Simulation summary

Formula & Symmetry & Case & Method & Remark & Result & experimental value \\
\hline
UWN$_4$ & P4/mmm & (001) in-plane biaxial strain of +1.5% & SevenNet-l3i5 (machine-learned potential) & without LO-TO splitting & highest optical phonon frequency at Γ 649 cm^-1 & - \\
IrCo4 & C2/m & -0.8% uniaxial strain along [100] & GGA-PBEsol & - & theoretical bandgap 0.00 eV & - \\
TiTaCo$_5$Pt & Pmm2 & - & HSE & - & formation enthalpy 0.00 eV atom⁻¹ & - \\
NiIn$_5$ & I4/mcm & (001) in-plane biaxial strain of -1.5% & PET-OMat-S (machine-learned potential) & - & energy relative to the unstrained structure 2.060 meV/atom; average in-plane stress (tensile positive) -0.968 GPa & - \\
Ta3NbMo4 & P4/mmm & - & PET-OMat-S (machine-learned potential) & - & bulk modulus B 220 GPa & - \\
Nb$_2$O$_5$ (niobium pentoxide) & P$\bar{1}$ & - & GW (G0W0@HSE06) & - & theoretical bandgap 4.67 eV & Nb2O5 (amorphous): band gap 3.4 eV \\
WRu$_4$NiAl$_2$ & R$\bar{3}$m & (10$\bar{1}$0) in-plane biaxial strain of -1.2% & r²SCAN & - & cell volume per atom 13.3 Å^3/atom & - \\
BaMgSeSO$_8$ & R3 & - & GGA-PBEsol & - & cell volume per atom 13.1 Å^3/atom & - \\
Cs$_2$Na$_2$HfTe$_4$ & C222 & - & MN15-L & - & m$_h$* (harmonic average over directions) 1.002 mₑ & - \\
Cu2MnAlO4 & P-3m1 & - & GGA-PBEsol & - & total magnetic moment per atom 0.25 μB/atom & - \\
HfSiO4 & F-43m & -2.4% uniaxial strain along [110] & GW (G0W0@PBE) & - & theoretical bandgap 7.01 eV & unstrained HfSiO4 (amorphous): band gap 6.0 eV \\
Ru$_9$Ni & P$\bar{6}$m2 & - & BEEF-vdW & - & formation enthalpy 0.03 eV atom⁻¹ & - \\
RhPd8 & I4/mmm & +2.25% biaxial strain in the (001) plane, other dimensions held & SCAN+rVV10 & - & average DOS within approximately ±0.2 eV of the Fermi level 2.190 states/eV per atom & - \\
ordered AgInS$_{0.5}$Te$_{1.5}$ & C2 & pressurized to 6 GPa & r²SCAN & - & cell volume per atom 27.4 Å^3/atom & - \\
ordered Cu$_2$Al$_{0.5}$In$_{0.5}$S$_3$ & Cm & ε = +2% along [001], all other strain components zero & LDA & - & average DOS within approximately ±0.4 eV of the Fermi level 0.524 states/eV per atom & - \\
Pb$_7$SSe$_4$Te$_2$ & R$\bar{3}$m & under uniaxial strain of +0.8% in the [11$\bar{2}$0] direction & GGA-PBEsol & doubtful: the gap is so narrow that the bands may be inverted & m$_h$* (harmonic average over directions) 0.105 mₑ & - \\
Y$_2$CoPt$_3$Si$_4$ & P$\bar{4}$m2 & - & SevenNet-0 (machine-learned potential) & without LO-TO splitting & highest optical phonon frequency at Γ 376 cm^-1 & - \\
TiRu$_3$ & Pm$\bar{3}$m & - & r²SCAN+SOC & - & theoretical bandgap 0.00 eV & - \\
zinc-blende magnesium telluride & - & under uniaxial strain of -3% in the [111] direction & HSE06+BSE & - & reflectance (589 nm) 21.84 %; refractive index at 589 nm 2.755 & - \\
MnFe & Cmmm & (010) in-plane biaxial strain of +1.2% & r²SCAN & doubtful: it relaxed to a cell whose proportions differ from the given one's by over 8% & cell volume per atom 13.3 Å^3/atom & - \\
ordered In$_{0.2}$Ga$_{0.4}$Al$_{0.4}$P & C222$_1$ & - & r²SCAN & - & cell volume per atom 21.3 Å^3/atom & - \\
La$_2$Zn$_2$Cu & C2/m & - & r²SCAN & - & D$_{calc}$ 6.765 g/cm^3; average nearest-neighbor distance 2.732 Å; unit cell dimension a 10.13 Å; b-axis length 4.649 Å; unit cell dimension c 11.02 Å; β (conventional cell) 116.7 ° & - \\
BaCu$_2$SnS$_4$ (CBTS) & I222 & - & HSE & - & d$_{max}$ from Ba to its first coordination shell 3.315 Å & - \\
Cu$_3$NbSe$_4$ (copper niobium selenide) & I$\bar{4}$2m & - & PET-OMat-S (machine-learned potential) & - & Hill shear modulus 14.65 GPa; Hill Young's modulus E$_H$ 40.87 GPa; c$_{11}$ 77.58 GPa; c$_{12}$ 58.17 GPa; c$_{13}$ 57.61 GPa; c$_{33}$ 78.39 GPa & - \\
Cs2Rb2TeSe & C2/c & Imma order & r²SCAN & - & cell volume per atom 51.2 Å^3/atom & - \\
Cu$_2$Cr$_3$NbS$_8$ & R$\bar{3}$m & - & GGA-PBEsol & - & average DOS within approximately ±0.4 eV of the Fermi level 0.353 states/eV per atom; spin polarisation in the vicinity of the Fermi level 14.34 %; Hill shear modulus 39.83 GPa; Hill Young's modulus E$_H$ 105.2 GPa; c$_{11}$ 169.1 GPa; c$_{12}$ 84.69 GPa & - \\
Nb$_3$Ru$_4$Zn & R$\bar{3}$m & - & GGA-PBEsol & without LO-TO splitting & highest optical phonon frequency at Γ 227 cm^-1 & - \\
Sr2IrO4 & P4/mmm & - & HSE & - & theoretical bandgap 2.11 eV & Sr2IrO4 (K2NiF4-type layered perovskite, I41/acd): band gap 0.41 eV (single crystal, 10 K, reflectance spectroscopy with Kramers-Kronig analysis) \\
Be$_2$NiPdO$_6$ & R3 & - & HSE & - & theoretical bandgap 2.85 eV & - \\
Nb$_3$Co$_3$Pt$_2$ & Pmm2 & - & MACE-MPA-0 (machine-learned potential) & - & formation enthalpy -0.16 eV atom⁻¹ & - \\
ordered GaP$_{0.25}$As$_{0.25}$Sb$_{0.5}$ & Cm & - & LDA & - & theoretical bandgap 0.00 eV & - \\
Ti$_2$MoNi & P4/mmm & - & GGA-PBEsol & - & bulk modulus B 175 GPa & - \\